First-principles data

Be4TeO7 [F-43m] ((111) in-plane biaxial strain of -0.5%) was studied in GGA-PBEsol, where its energy relative to the unstrained cell equals 0.713 meV/atom and its mean in-plane stress, positive in tension equals -2.175 GPa. Li7SbO6 [R3] was studied in GGA-PBEsol, where its mean electron effective mass equals 0.65 m_e. Within LDA, Ta2WS6 [Cm] ((001) in-plane biaxial strain of -1%) is found to have a calculated band gap of 0.0 eV. Within GGA-PBEsol, PtCoAl2 [P4/mmm] is found to have a net magnetic moment of 0.2 μB/atom. NbN [I41md] was studied in HSE06@PBE, where its calculated smallest direct gap equals 1.332 eV. CaAl2HfO6 [Imm2] (at 4 GPa) was studied in GGA-PBE, where its lattice constant a equals 5.226 Å, its lattice constant b equals 7.418 Å, its lattice constant c equals 5.144 Å, its density equals 6.136 g/cm³, its mean distance to the nearest neighbour equals 1.938 Å and its shortest distance from Ca to its first shell of neighbours equals 2.189 Å. Within GGA-PBEsol, Pd3IrPt2Ge3 [Pm] ((010) in-plane biaxial strain of +3%) is found to have a density of states within about 0.2 eV of the Fermi level of 0.387 states/eV per atom and a mean in-plane stress, positive in tension of 2.907 GPa. TaAsO [P2_1/c] was studied in TPSS, where its density of states within about 0.4 eV of the Fermi level equals 0.411 states/eV per atom. LaGe3 [Pm-3m] was studied in LDA (remark: doubtful), where its mean Fermi velocity equals 6.035 10⁵ m/s. Pb2NbZrO6 [P4/mmm] was studied in SevenNet-l3i5 (machine-learned potential), where its shear modulus (Hill average) equals 57.91 GPa, its Young's modulus (Hill average) equals 154.2 GPa, its elastic constant C11 equals 226.5 GPa, its elastic constant C12 equals 146.0 GPa, its elastic constant C13 equals 86.04 GPa and its elastic constant C33 equals 280.1 GPa. Within GGA-PBE, SrAl2SnO6 [P4/mmm] is found to have a volume of 11 Å³/atom. In experiments on unstrained AgBr (Fm-3m), the volume is 24.04 Å³/atom (diffraction). Within SevenNet-0 (machine-learned potential), B3 AgBr ((001) in-plane biaxial strain of +0.5%) is found to have a volume of 32 Å³/atom.